First-principles data

monoclinic Ca7Mn16BeAs16 (Pm, no. 6) | r2SCAN | shear modulus 37 GPa | Young's modulus 92 GPa
orthorhombic AlF3 (Cmmm, no. 65) | r2SCAN | shear modulus 53 GPa | Young's modulus 132 GPa
tetragonal SrCu2O4 (I41/a, no. 88) | r²SCAN+U | shear modulus 46 GPa | Young's modulus 123 GPa
orthorhombic PtGa (Pnma, no. 62) | r2SCAN | shear modulus 44 GPa | Young's modulus 116 GPa
orthorhombic Ba5Cr2O7 (Immm, no. 71) | r2SCAN | shear modulus 45 GPa | Young's modulus 116 GPa
Ni3PtN (Pm-3m) | r2SCAN | shear modulus 81 GPa | Young's modulus 219 GPa
WC-type MoN (P-6m2) | PBEsol | shear modulus 186 GPa | Young's modulus 480 GPa [experimental value: MoN (P63mc): shear modulus 190 GPa (ultrasonic sound velocities)]
NiPtAl2 (Fm-3m) | r2SCAN | shear modulus 55 GPa | Young's modulus 150 GPa